Formula	Space group	Theory	Volume [Å³ per atom]	observed
C17H14N4OS	P-1, #2	r2SCAN+rVV10	9.6	-
WMoCr4	F-43m, #216	r²SCAN	12.9	-
Cs3K3SrI8	R-3m, #166	r2SCAN+rVV10	51.6	-
La2Ag3ZnSn4	P-4m2, #115	r²SCAN	24.4	-
La3Mg7Zn4	C2/m, #12	r²SCAN	23.7	-
Ag2Au4Sn3	C2/m, #12	r²SCAN	22.3	-
Li4TeS	P4/mmm, #123	r²SCAN	19.0	-
Y3GaOS	P21/m, #11	r²SCAN	22.9	-
ScTaPt2	Amm2	r²SCAN	17.2	-
Pr2TeS2	P-3m1, #164	r2SCAN+rVV10	29.4	-
TiFeGe	I4/mmm, #139	r²SCAN	14.5	-
C6H16Ag2Br4N2	P21/c, #14	r2SCAN+rVV10	11.7	volume = 12.17 Å³/atom (293 K, diffraction)
ZrAg3In	Cmcm, #63	r²SCAN	19.0	-
Cs3SnBr7	P4/mbm, #127	r2SCAN+rVV10	38.4	-
Mg4In15Ga	P4/mmm, #123	r²SCAN	24.3	-
LaIr2GaSi	P4/nmm, #129	r²SCAN	18.1	-
LiCa2Rh3	R-3m, #166	r²SCAN	17.9	-
Sc5Ag4Zn	P4/mmm, #123	r²SCAN	19.6	-
Sr2HoBiO6	P21/c, #14	r²SCAN	14.7	-
Hf4Mn3Ru	P4/mmm, #123	r²SCAN	16.4	-
type III KGdP4O12	-	r²SCAN	13.4	volume = 13.35 Å³/atom (diffraction)
Ca4Ni3(CN)2C	C2/m, #12	r²SCAN	14.8	-
Pd3Au12Zn	P4/mmm, #123	r²SCAN	16.8	-
Zr2TaCu6	P6/mmm, #191	r²SCAN	14.4	-